DFT results

| Crystal | Symmetry | System | Method | Calculated direct band gap [eV] | measured |
|---|---|---|---|---|---|
| W2S3Se | Pmc21 | - | PBE+D3(BJ) | 1.343 | - |
| NbMo2ReS8 | Pm | - | rev-vdW-DF2 | 0.920 | - |
| BaSrF4 | R-3m | (11-20) surface, 6.5 Å film | HSE06@PBE | 7.172 | - |
| Mg2ZnO3 | P-3m1 | (10-10) surface, 5.2 Å film | HSE06@PBE | 2.858 | - |
| BaCdAsF | P4/nmm | (1 0 0) facet, 4.4 Å film | GGA-PBEsol | 0.789 | - |
| Sr2ZrTiO6 | I4/m | (100) surface, 8.4 Å film | GGA-PBE | 2.959 | - |
| Na2CdCl4 | Pbam | - | HSE06@PBE | 5.123 | - |
| ScSbSe2Te | R3m | - | HSEsol | 0.996 | - |
| CsCNS | Pnma | (1 0 0) facet, 7.9 Å film | HSE06@PBE | 5.096 | - |
| lead(II) oxide | P4/nmm | - | r2SCAN+rVV10 | 2.665 | smallest direct gap 2.84 eV (300 K, optical absorption) |
| Ga3Al2P4As | Cm | (0 1 0) facet, 5.8 Å film | WC | 0.677 | - |
| AlGa3As4 | Cm | (0 1 0) facet, 4.0 Å film | HSE06@PBE | 2.520 | Ga0.75Al0.25As (alloy, F-43m): band gap 1.81 eV (film, 300 K, direct, reflectivity) |
| SrCd2As2 | P-3m1 | - | GGA-PBEsol | 0.187 | - |
| InGa2N3 | Imm2 | - | GGA-PBEsol | 0.575 | - |
| zinc-blende aluminum phosphide | - | - | GGA-PBEsol | 2.968 | smallest direct gap 3.6 eV (298 K) |
| HfZrSe4 | P21/m | two-dimensional (2D) nanosheet, 1 layer | DFT-LDA | 0.320 | - |
| Hg3SeTe2 | P3m1 | (11-20) facet, 6.8 Å film | GGA-PBE | 0.777 | - |
| stibnite antimony trisulfide | - | - | HSE06@PBE | 1.951 | smallest direct gap 1.72 eV (single crystal, direct, optical absorption) |
| thallium indium diselenide | I4/mcm | (1 0 1) facet, 5.1 Å film | HSE | 2.448 | TlInSe2 (TlSe type, I4/mcm): smallest direct gap 1.36 eV (single crystal, forbidden direct transition, extrapolated to zero pressure, optical absorption) |
| silver indium telluride | I-42d | (1 1 0) facet, 9.3 Å film | HSE06@PBE | 1.645 | bulk AgInTe2 (I-42d): smallest direct gap 1.12 eV (300 K, absorption) |
| Zn2SSe | R3m | (11-20) facet, 3.9 Å film | HSE06@PBE | 3.648 | - |
| AuPS4 | I-4 | (1 0 0) facet, 6.6 Å film | GGA-PBEsol | 1.177 | - |
| theta-alumina | - | (1 0 0) facet, 11.5 Å film | SCAN | 5.300 | bulk Al2O3 (R-3c): band gap 8.8 eV |
| In3AlGaN2As3 | Cm | (0 1 0) facet, 3.9 Å film | r²SCAN | 2.324 | - |
| 12R-lead iodide | - | two-dimensional (2D) nanosheet, 3 layers | PBE+D3 | 2.362 | PbI2 (P63mc): optical gap 2.58 eV (nanostructure, 3 layers, 3 nm, 4 K, exciton photoluminescence peak wavelength) |
| zinc-blende GaP | F-43m | (110) surface, 7.7 Å film | HSE06@PBE | 2.559 | bulk GaP (F-43m): smallest direct gap 2.9 eV (300 K) |
| orthorhombic LaGaO3 | Pnma | (100) surface, 8.3 Å film | GGA-PBE | 2.720 | bulk LaGaO3 (Pnma): band gap 4.4 eV |
| zinc metastannate | C2/m | (1 0 0) facet, 10.4 Å film | PBE+D3 | 1.665 | bulk ZnSnO3 (R-3): optical gap 3.7 eV (at an unstated temperature, by optical absorption) |
| SnSiO4 | P-421m | (100) surface, 4.5 Å film | HSE06@PBE | 4.312 | - |
| beta-germanium nitride | P63/m | (0001) facet, 4.7 Å film | PBE0@PBE | 2.002 | - |
| scheelite-type zirconium germanate | - | (0 0 1) facet, 8.0 Å film | HSE06@PBE | 5.596 | - |
| SnGeSe2 | Pmc21 | sheet, 2 layers | rev-vdW-DF2 | 0.938 | - |